{"compound": "NbSe2Br2", "space_group": "C2/m, no. 12", "method": "HSE06", "calculated minimum direct band gap [eV]": 1.59}
{"compound": "HgPSe2S", "space_group": "P-1, no. 2", "method": "HSE06", "calculated minimum direct band gap [eV]": 2.02}
{"compound": "AgAu3Se2", "space_group": "R-3m, no. 166", "method": "HSE06", "calculated minimum direct band gap [eV]": 1.92, "calculated band-gap energy (incl. SOC) [eV]": 1.40}
{"compound": "Cs2MoO4", "space_group": "Fddd, no. 70", "method": "r2SCAN", "calculated minimum direct band gap [eV]": 5.08}
{"compound": "ZnBe(CN2)2", "space_group": "C222, no. 21", "method": "HSE06", "calculated minimum direct band gap [eV]": 5.13, "theoretical density [g/cm3]": 2.85}
{"compound": "CuInSi2As4", "space_group": "P-42m, no. 111", "method": "HSE06", "calculated minimum direct band gap [eV]": 0.45, "theoretical density [g/cm3]": 4.95}
{"compound": "Rb2TeI2Cl4", "space_group": "P-1, no. 2", "method": "HSE06", "calculated minimum direct band gap [eV]": 2.87}
{"compound": "LiTi2O3(OH)3", "space_group": "Cm", "method": "r2SCAN", "calculated minimum direct band gap [eV]": 3.85}
{"compound": "kyawthuite (BiSbO4)", "method": "HSE06", "calculated minimum direct band gap [eV]": 4.40, "calculated band-gap energy (incl. SOC) [eV]": 4.07, "theoretical density [g/cm3]": 8.26, "decomposition energy (negative if stable) [meV/atom]": -68}
{"compound": "YBi3O6", "space_group": "Pmn2_1, no. 31", "method": "HSE06", "calculated minimum direct band gap [eV]": 3.23}
{"compound": "Sc(CN2)F", "space_group": "C2/m", "method": "HSE06", "calculated minimum direct band gap [eV]": 4.92, "theoretical density [g/cm3]": 2.35, "decomposition energy (negative if stable) [meV/atom]": 40}
{"compound": "LiCaAs", "space_group": "Pnma, no. 62", "method": "HSE06", "calculated minimum direct band gap [eV]": 1.84}
{"compound": "NaSbP2S6", "space_group": "P21", "method": "HSE06", "calculated minimum direct band gap [eV]": 3.10}
{"compound": "LiLaF4", "space_group": "I4_1/a, no. 88", "method": "HSE06", "calculated minimum direct band gap [eV]": 9.93}
{"compound": "K2NiPt2Te4", "space_group": "Fmmm", "method": "HSE06", "calculated minimum direct band gap [eV]": 1.23}
{"compound": "AuGaCl4", "space_group": "I4/mcm, no. 140", "method": "HSE06", "calculated minimum direct band gap [eV]": 0.91}
{"compound": "Ba2HfSbO6", "space_group": "R3m", "method": "HSE06", "calculated minimum direct band gap [eV]": 3.34}
{"compound": "Sr2MgMoO6", "space_group": "I4/m", "method": "r2SCAN", "calculated minimum direct band gap [eV]": 2.59, "experiment": "band gap = 2.7 eV (powder, diffuse reflectance)"}
{"compound": "K2SO4", "space_group": "Pnma", "method": "HSE06", "calculated minimum direct band gap [eV]": 7.37}
{"compound": "Cs2GeCl4", "space_group": "Pnma", "method": "HSE06", "calculated minimum direct band gap [eV]": 4.40}
{"compound": "Lu2CBr2", "space_group": "R-3m", "method": "HSE06", "calculated minimum direct band gap [eV]": 1.84}
{"compound": "Tl4CaBr6", "space_group": "C2/m, no. 12", "method": "HSE06", "calculated minimum direct band gap [eV]": 3.74}
{"compound": "YGeTe3", "space_group": "R-3, no. 148", "method": "HSE06", "calculated minimum direct band gap [eV]": 1.67}
{"compound": "OsOF4", "space_group": "P2_12_12_1, no. 19", "method": "HSE06", "calculated minimum direct band gap [eV]": 2.51}